{"compound": "Ta2V", "space_group": "I4/mmm", "method": "r2SCAN meta-GGA", "ρ_calc [g/cm^3]": 13.85, "mean NN distance [angstrom]": 2.733, "cell length a [angstrom]": 3.192, "cell parameter along the c axis [angstrom]": 9.722, "avg. NN distance at the V site (8 neighbors) [angstrom]": 2.733}
{"compound": "tetragonal intermetallic NbCu4", "space_group": "I4/m", "method": "HSE06 hybrid DFT", "volume per atom [Å³ per atom]": 13.1}
{"compound": "X2-Y2SiO5", "space_group": "C2/c", "system": "biaxial ε_∥ = +1%, (010) plane", "method": "CAM-B3LYP", "calculated VBM–CBM gap [eV]": 9.62, "expt.": "unstrained Y2SiO5 (C2/c): optical gap = 6.69 eV (8 K)"}
{"compound": "monoclinic intermetallic Ru4Rh3Co", "space_group": "Pm", "method": "MACE-MPA-0 (machine-learned potential)", "modulus of rigidity (Hill average) [GPa]": 160.7, "Hill-averaged Young's modulus [GPa]": 409.0, "Poisson's ratio (Voigt–Reuss–Hill average)": 0.273, "longitudinal acoustic velocity (polycrystalline average) [km/s]": 6.615, "polycrystalline shear wave velocity [km/s]": 3.697, "Θ_D (elastic) [K]": 512.9}
{"compound": "infinite-layer CuSrO2", "method": "optB88-vdW", "incompressibility [GPa]": 113}
{"compound": "rhombohedral Hg3BeS4 (mercury beryllium sulfide)", "space_group": "R3m", "method": "PET-OMAD-S (machine-learned potential)", "frequency of the lowest Γ-point optical mode (negative values denote imaginary frequencies) [cm⁻¹]": 16.92}
{"compound": "tetragonal Al5SiS4", "space_group": "I4/m", "method": "PET-OMAD-S (machine-learned potential)", "remark": "without LO-TO splitting", "ω_max(Γ) [cm⁻¹]": 386}
{"compound": "Y2Au2In", "space_group": "P4/mbm", "method": "v2-sregTM", "average DOS within approximately ±0.2 eV of the Fermi level [states/eV per atom]": 0.677}
{"compound": "trigonal Cs2MoF6 (cesium molybdenum fluoride)", "space_group": "P-3m1", "method": "TPSS", "largest local spin magnetic moment μ_spin [μB]": 1.651}
{"compound": "ZrTi2SnS8", "space_group": "P2", "method": "r²SCAN+D3(BJ)", "avg. NN distance at the S site (3 neighbors) [angstrom]": 2.498}
{"compound": "cubic Hf4BP3", "space_group": "Pm-3m", "system": "6 GPa", "method": "PET-OMAD-S (machine-learned potential)", "volume per atom [Å³ per atom]": 15.9}
{"compound": "tetragonal intermetallic Mg2Hf2Ti", "space_group": "I4/mmm", "method": "PET-OMat-S (machine-learned potential)", "incompressibility [GPa]": 65}
{"compound": "trigonal intermetallic Co2NiAl3", "space_group": "P3m1", "method": "SevenNet-0 (machine-learned potential)", "modulus of rigidity (Hill average) [GPa]": 41.63, "Hill-averaged Young's modulus [GPa]": 113.1, "C11 [GPa]": 201.7, "C12 [GPa]": 119.3, "C13 [GPa]": 85.17, "C33 [GPa]": 219.9}
{"compound": "hexagonal Fe6GaGe (iron gallium germanide)", "space_group": "P-6m2", "method": "EV93", "average DOS within approximately ±0.2 eV of the Fermi level [states/eV per atom]": 0.591, "spin polarization P close to the Fermi level [%]": -26.59, "largest local spin magnetic moment μ_spin [μB]": 2.344}
{"compound": "tetragonal intermetallic CoCu8", "space_group": "I4/mmm", "method": "PET-OMat-S (machine-learned potential)", "formation energy from the elements [eV per atom]": 0.07}
{"compound": "hexagonal ZnTe (zinc telluride)", "space_group": "P6422", "method": "WC", "calculated VBM–CBM gap [eV]": 0.42, "expt.": "ZnTe (zincblende, F-43m): band gap = 2.3 eV"}